Computed values

- Nb₂H (niobium hydride) (space group C2/m, #12): DFT (PBEsol) (remark: without LO-TO splitting) highest zone-center phonon 1806 cm⁻¹
- intermetallic BaPtGa₂ (space group R-3m, #166): DFT (PBEsol) (remark: without LO-TO splitting) highest zone-center phonon 187 cm⁻¹
- ordered Mg₀.₅Zn₀.₅Hf (space group P4mm, #99): MACE-MPA-0 (machine-learned potential) (remark: without LO-TO splitting) highest zone-center phonon 201 cm⁻¹
- Ag1 Ba2 Cd2 Cu1 S5 (space group Cm, #8): MACE-MPA-0+D3(BJ) (machine-learned potential) (remark: without LO-TO splitting) highest zone-center phonon 292 cm⁻¹
- intermetallic SrPd₂In (space group P6₃/mmc, #194), -1% uniaxial strain parallel to [11-20]: hybrid DFT (HSE06) (remark: without LO-TO splitting) highest zone-center phonon 182 cm⁻¹
- wurtzite beryllia (space group P6₃mc, #186), +2% isotropic strain within the (10-10) plane: DFT (r2SCAN) (remark: without LO-TO splitting) highest zone-center phonon 871 cm⁻¹; vs expt.: unstrained BeO (bromellite, P63mc): highest zone-centre phonon = 1097 cm⁻¹ (Raman)
- wurtzite GaAs (space group P63mc), +3% biaxial strain in the (11-20) plane: DFT (r2SCAN) (remark: without LO-TO splitting) highest zone-center phonon 257 cm⁻¹; vs expt.: GaAs (P63mc): highest zone-centre phonon = 267 cm⁻¹ (nanostructure, Raman scattering at room temperature)
- Bi3FeO (space group Pm-3m), on the lattice of Bi3GaO: DFT (PBEsol) (remark: without LO-TO splitting) highest zone-center phonon 164 cm⁻¹
- Mg4 S2 Te3 Zn1 (space group R3m, #160): PET-MAD-S 1.6 (machine-learned potential) (remark: without LO-TO splitting) highest zone-center phonon 375 cm⁻¹
- Hf₂NbC₃ (hafnium niobium carbide) (space group P-3m1, #164), +1.6% uniaxial strain parallel to [0001]: MACE-MPA-0 (machine-learned potential) (remark: without LO-TO splitting) highest zone-center phonon 626 cm⁻¹
- intermetallic SrCaCuGa (space group Amm2, #38): PET-OMat-S (machine-learned potential) (remark: without LO-TO splitting) highest zone-center phonon 187 cm⁻¹
- intermetallic Y₂ScPt₆Pd₃ (space group C2/m, #12), +1.5% isotropic strain within the (010) plane: DFT (r2SCAN) (remark: without LO-TO splitting) highest zone-center phonon 204 cm⁻¹
- ferroelectric lithium tantalate (space group R3c, #161): DFT (PBEsol) (remark: without LO-TO splitting) highest zone-center phonon 907 cm⁻¹
- eta-AuSn₄ (space group Ccce, #68), +1.6% strain along [001], no Poisson relaxation: DFT (PBEsol) (remark: without LO-TO splitting) highest zone-center phonon 135 cm⁻¹
- Ga2 Li2 Se1 Te3 (space group C2, #5): DFT (r2SCAN) (remark: without LO-TO splitting) highest zone-center phonon 333 cm⁻¹
- intermetallic NbTaW (space group Imma, #74): MACE-MPA-0 (machine-learned potential) (remark: without LO-TO splitting) highest zone-center phonon 182 cm⁻¹
- intermetallic HfPtNiIn (space group F-43m, #216): PET-OMat-S (machine-learned potential) (remark: without LO-TO splitting) highest zone-center phonon 156 cm⁻¹
- K₂BaSnI₆ (potassium barium tin iodide) (space group R3, #146), +1.6% uniaxial strain parallel to [11-20]: DFT (r2SCAN) (remark: without LO-TO splitting) highest zone-center phonon 106 cm⁻¹
- intermetallic Pt₂MgGa (space group P4/mmm, #123): DFT (PBEsol) (remark: without LO-TO splitting) highest zone-center phonon 287 cm⁻¹
- Cu2Zn3 (space group P-3m1): DFT (PBEsol) (remark: without LO-TO splitting) highest zone-center phonon 242 cm⁻¹
- MnFe2Ga3 (space group Cmmm): DFT (r2SCAN) (remark: without LO-TO splitting) highest zone-center phonon 325 cm⁻¹
- tetradymite (Bi₂Te₂S) (space group R-3m, #166): rVV10 (remark: without LO-TO splitting) highest zone-center phonon 183 cm⁻¹
- intermetallic Zr₆Ti₄ZnAg (space group I4/mmm, #139): PET-MAD-S 1.6 (machine-learned potential) (remark: without LO-TO splitting) highest zone-center phonon 208 cm⁻¹
- BaSrGe (barium strontium germanide) (space group F-43m, #216): DFT (PBEsol) (remark: without LO-TO splitting) highest zone-center phonon 109 cm⁻¹